Computed values

## VN [P63/mmc], -1% biaxial strain in the (0001) plane
PET-OMat-S (machine-learned potential) results
atomic volume: 8.6 Å³/atom
expt.: unstrained VN (Fm-3m): volume = 8.82 Å³/atom (293 K, diffraction)

## CoPtRuSi$_6$ [Imm2, no. 44], -0.75% (100) biaxial strain
PET-MAD-S 1.6 (machine-learned potential) results
remark: doubtful: it relaxed to a cell whose proportions differ from the given one's by over 8%
atomic volume: 14.3 Å³/atom

## Fe$_2$NiPt [Cmmm, no. 65], -3% (010) biaxial strain
DFT (PBEsol) results
atomic volume: 11.9 Å³/atom

## NbTaSi2 [P4/mmm]
PET-OMat-S (machine-learned potential) results
atomic volume: 17.2 Å³/atom

## SmRuSi [P4/nmm], +0.8% biaxial strain in the (001) plane
MACE-MPA-0 (machine-learned potential) results
atomic volume: 20.3 Å³/atom
expt.: unstrained SmRuSi (P4/nmm): volume = 19.50 Å³/atom (diffraction)

## Cd$_3$HgTe$_6$Zn$_2$ [P3m1, no. 156], at 1.5 gigapascals
Stillinger-Weber (force field) results
atomic volume: 30.9 Å³/atom

## BInN$_2$ [R3m, no. 160]
DFT (PBE) results
atomic volume: 10.8 Å³/atom

## chalcopyrite MgN$_2$Si [I$\bar{4}$2d, no. 122]
r2SCAN meta-GGA results
atomic volume: 10.6 Å³/atom

## bct Sn [I4/mmm]
r2SCAN meta-GGA results
atomic volume: 27.3 Å³/atom
expt.: volume = 29.51 Å³/atom (diffraction)

## O$_2$SnZn [P4mm, no. 99]
DFT-LDA results
atomic volume: 16.1 Å³/atom

## ordered Mg$_{0.5}$Zn$_{0.5}$Se [R3m, no. 160], +1.5% (0001) biaxial strain
DFT-LDA results
atomic volume: 23.9 Å³/atom

## InGaSb2 [P3m1], -3% uniaxial strain along [1-100]
DFT (PBE) results
atomic volume: 32.8 Å³/atom

## PdSe [F-43m]
DFT (PBE) results
atomic volume: 23.2 Å³/atom
expt.: PdSe (P42/mbc): volume = 19.50 Å³/atom (153 K, diffraction)

## ScAlNb2O8 [C222]
r2SCAN meta-GGA results
atomic volume: 12.3 Å³/atom

## MgS [F$\bar{4}$3m, no. 216]
r2SCAN+D4 results
atomic volume: 22.4 Å³/atom
expt.: MgS (Fm-3m): volume = 17.61 Å³/atom (diffraction)

## O$_6$SnSr$_2$Ti [P4/mmm, no. 123]
MACE-MPA-0 (machine-learned potential) results
atomic volume: 13.0 Å³/atom

## In2GaAs3 [I-4m2], -1.5% biaxial strain in the (001) plane
PET-OMAD-S (machine-learned potential) results
atomic volume: 26.0 Å³/atom

## Pb3C2Ge [P3m1]
PET-OMAD-S (machine-learned potential) results
atomic volume: 22.2 Å³/atom

## CaO$_6$SrTi$_2$ [Fm$\bar{3}$m, no. 225]
DFT (PBE) results
atomic volume: 12.0 Å³/atom

## CN$_3$Ti$_8$ [P2/m, no. 10], at 9 gigapascals
GFN1-xTB (tight binding) results
remark: doubtful: it relaxed to a cell whose proportions differ from the given one's by over 8%
atomic volume: 11.8 Å³/atom

## LuNaO$_2$ [I4$_1$/amd, no. 141], +0.75% (001) biaxial strain
DFT (PBE) results
atomic volume: 13.0 Å³/atom

## CdHgSeTe [Pmm2, no. 25]
r2SCAN+D3(BJ) results
atomic volume: 31.7 Å³/atom

## GeO$_6$Si$_2$ [C2, no. 5], +1.5% (100) biaxial strain
rigid-ion Morse (force field) results
atomic volume: 14.1 Å³/atom

## CdHg$_2$Mg$_2$S$_5$ [I$\bar{4}$m2, no. 119]
DFT-LDA results
atomic volume: 23.5 Å³/atom